DFT results

Compound & Symmetry & System & Theory & Remark & Result & experimental value \\
\hline
orthorhombic TaRuIrCo & #47 & -1.5% (100) biaxial strain & DFT-PBEsol & - & electronic DOS in a window of about ±0.2 eV centered on the Fermi energy 0.774 states/eV per atom; average v$_{F}$ 4.253 10⁵ m/s; E$_{strained}$ − E$_{unstrained}$ 8.461 meV atom⁻¹; avg. in-plane stress (+ = tension) -6.812 GPa & - \\
WTe2 & - & sheet, on the lattice of SnTe2 & MS2 & doubtful & vacuum work function 5.0 eV & - \\
MnPtNi6 & P4/mmm & on the lattice of MnCoNi6 & DFT-PBEsol & - & magnetization M 0.7 μB per atom & - \\
tetragonal CdHgBr$_{2}$I$_{2}$ & #115 & ε_[110] = -0.5%, uniaxial & B3LYP & - & calculated lowest direct bandgap 2.454 eV & - \\
NiWO4 & P2/c & - & PET-OMat-S (machine-learned potential) & - & volume per atom 11 Å^3/atom & volume 10.65 Å³/atom (diffraction) \\
cubic perovskite KNbO$_{3}$ & - & biaxially strained by +2.25% in the (001) plane, cell otherwise fixed & GW (G0W0@PBEsol) & - & calculated bandgap 2.4 eV & - \\
hexagonal MnTe & #194 & pressure: 1 GPa & WC & doubtful & electronic DOS in a window of about ±0.2 eV centered on the Fermi energy 0.398 states/eV per atom & - \\
cubic SrZn$_{2}$ & #227 & - & DFT (LDA) & - & electronic DOS in a window of about ±0.2 eV centered on the Fermi energy 0.712 states/eV per atom & - \\
MgSnN2 & P3m1 & - & DFT-HSE06 & - & calculated lowest direct bandgap 0.611 eV & MgSnN2 (alloy, Fm-3m): band gap 2.3 eV \\
hexagonal NbMoN$_{2}$ & #187 & -2% (0001) biaxial strain & DFT-PBE & - & calculated bandgap 0.0 eV & - \\
rhombohedral NiAl & #166 & -0.8% (0001) biaxial strain & PET-OMat-S (machine-learned potential) & - & lowest optical phonon frequency at Γ (imaginary shown as negative) 192.0 cm⁻¹ & - \\
cubic YGa$_{3}$ & #221 & - & DFT-r2SCAN & - & volume per atom 19 Å^3/atom & - \\
trigonal Co$_{5}$Ag$_{2}$Cu & #156 & - & MACE-MPA-0 (machine-learned potential) & without LO-TO splitting & top zone-centre optical mode 228 cm⁻¹ & - \\
triclinic Hg$_{3}$FeO$_{3}$F$_{3}$ & #1 & - & PBE+U & - & unit cell dimension a 5.767 angstrom; unit-cell parameter b 5.767 angstrom; c 6.190 angstrom & - \\
TaNbO5 & Cmcm & - & rSCAN & - & volume per atom 19 Å^3/atom & - \\
B31 NiSi & - & ε_[010] = +1%, uniaxial & SevenNet-0 (machine-learned potential) & - & E$_{strained}$ − E$_{unstrained}$ 0.096 meV atom⁻¹; uniaxial stress (tension positive) 0.261 GPa & - \\